monoclinic Y$_2$MoO$_6$(42$\bar{1}$) surface, on: anion | r2SCAN+U | H adsorption energy at an anion site: -1.25 eV
La$_3$Al$_2$N$_3$ (I4/mmm) | DFT-r2SCAN | net magnetic moment μ: 0.00 μB/atom
Li$_2$MgGa$_4$Se$_8$ (P$\bar{4}$) | r2SCAN+rVV10 | ΔH$_f$: -0.96 eV/atom
Bi$_5$NiPd$_{10}$Te$_7$ (P3m1) | DFT-r2SCAN | cell volume per atom: 22.4 Å³/atom
KSi$_3$As$_2$P (Pbam) | DFT-r2SCAN | K$_0$: 31 GPa
Y$_4$CoAu$_3$Pb$_4$ (P$\bar{4}$3m) | DFT-PBEsol | K$_0$: 82 GPa
KLaYPt$_6$ (P$\bar{3}$m1) | DFT-r2SCAN | net magnetic moment μ: 0.00 μB/atom
Eu$_3$Pt$_2$ (R$\bar{3}$) | DFT-r2SCAN | calculated E$_{gap}$: 0.00 eV
Sc7ThN8 (Fm-3m) | DFT-r2SCAN | K$_0$: 202 GPa
La$_3$O$_4$Cl (P4/mmm) | DFT-HSE06 | calculated smallest direct gap: 4.22 eV
MnAl$_2$O$_4$ spinel(100) surface (Fd$\bar{3}$m), slab: large | the study of adsorption in HSE06+D4 (starting from r2SCAN's structures) | ΔE$_{ads}$(CO) at the HSE06-D4 level: -0.60 eV
Li$_{12}$Mo$_6$O$_{23}$Se (P1) | DFT-HSE06 | ΔH$_f$: -2.11 eV/atom
zinc-blende InAs (F-43m) | HSEsol | calculated smallest direct gap: 0.42 eV | density: 5.70 g cm⁻³ | decomposition energy ΔE$_d$ (compound minus competing phases): -267 meV/atom; vs lab value: band gap 0.36 eV, density 5.7 g/cm³ (zincblende, 298 K)
nickeline (NiAs) (P6$_3$/mmc) | DFT-PBEsol | K$_0$: 155 GPa
LiMg4GaO6 (Cmmm) | r2SCAN+rVV10 | density: 4.16 g cm⁻³ | cohesive energy E$_c$: 5.13 eV/atom
BiRhO$_3$ (R$\bar{3}$) | DFT-HSE06 | cell volume per atom: 16.8 Å³/atom